Simulation summary

formula	symmetry	case	functional	remark	result	experimental value
Se2 Sn1	R-3m, rhombohedral	-	HSE06+D3(BJ)	-	volume 25.1 Å³/atom	Se2 Sn1 (P-3m1): volume 25.73 Å³/atom (diffraction)
Ba3 Cl2 I1 P3 Sr3	Cm, monoclinic	(001)-plane biaxial strain: -3.6%	DFT (r2SCAN)	-	calculated smallest direct gap 1.525 eV	-
Mg2 S5 Zn3	R3m, rhombohedral	-	B3PW91	-	calculated smallest direct gap 3.843 eV	-
C1 Hf2 N3 Nb2	Cmmm, orthorhombic	-	DFT (r2SCAN)	-	density 10.86 g/cm³; mean distance to the nearest neighbour 2.199 Å; lattice constant a 6.368 Å; lattice constant b 9.008 Å; lattice constant c 3.182 Å; mean distance from the Nb site to its 6 nearest neighbours 2.254 Å	-
Au2 Sr1 Zn1	R-3m, rhombohedral	-	hybrid DFT (HSE06)	-	density of states within about 0.2 eV of the Fermi level 0.337 states/eV per atom; mean Fermi velocity 9.704 10⁵ m/s	-
Si3 Sn1	Imm2, orthorhombic	uniaxial strain ε = +1.6% along [001]	hybrid DFT (HSE06)	-	calculated smallest direct gap 0.659 eV; energy relative to the unstrained cell 2.570 meV/atom; uniaxial stress, positive in tension 2.212 GPa	-
Al3 P4 Tl1	P3m1, trigonal	-	DFT (PBEsol)	-	calculated smallest direct gap 1.024 eV	-
S3 Se1 V1 W1	P3m1, trigonal	lattice parameters set to TaWS3Se values	r2SCAN+rVV10	-	density of states within about 0.2 eV of the Fermi level 0.166 states/eV per atom; spin polarisation near the Fermi level -50.00 %; largest spin moment on one atom 1.054 μB	-
F6 Li1 V1	C2/m, monoclinic	uniaxial strain ε = -1.2% along [001]	DFT (r2SCAN)	-	longest distance from V to its first shell of neighbours 1.780 Å; mean transverse strain 0.097 %	-
Ca1 Mg1 Zn1	I4mm, tetragonal	-	HSE12s	doubtful: it relaxed to a cell whose proportions differ from the given one's by over 8%	calculated band gap 0.00 eV	-
YTiCu2	P4/mmm	-	vdW-DF-cx	-	magnetic moment 0.17 μB/atom	-
L10 NiPt	P4/mmm	-	rSCAN	-	density of states within about 0.2 eV of the Fermi level 1.119 states/eV per atom; mean Fermi velocity 3.960 10⁵ m/s; spin polarisation near the Fermi level -65.84 %; largest spin moment on one atom 0.905 μB	Ni0.5Pt0.5 (alloy, Fm-3m): ordered moment 0.28 μB (for Ni, magnetic diffuse neutron scattering)
monoclinic Cu2GeS3	-	(001)-plane biaxial strain: -0.75%	DFT (PBEsol)	-	energy relative to the unstrained cell 1.091 meV/atom; mean in-plane stress, positive in tension -1.307 GPa	-
Ag2 Mg1 S4 Sn1	I-4, tetragonal	-	DFT (r2SCAN)	-	lattice constant a 5.833 Å; lattice constant c 11.21 Å; density 4.242 g/cm³; mean distance to the nearest neighbour 2.454 Å	-
Cu2 Lu1 O2 Sc1 Se2	P4mm, tetragonal	-	MACE-MPA-0 (machine-learned potential)	-	elastic constant C11 138.5 GPa; elastic constant C12 28.53 GPa; elastic constant C13 33.43 GPa; elastic constant C33 68.02 GPa; elastic constant C44 -43.50 GPa	-
Au1 P1 Sr2	R3m, rhombohedral	lattice parameters set to Ba2AuP values	GW (G0W0 from r2SCAN)	-	calculated smallest direct gap 1.649 eV	-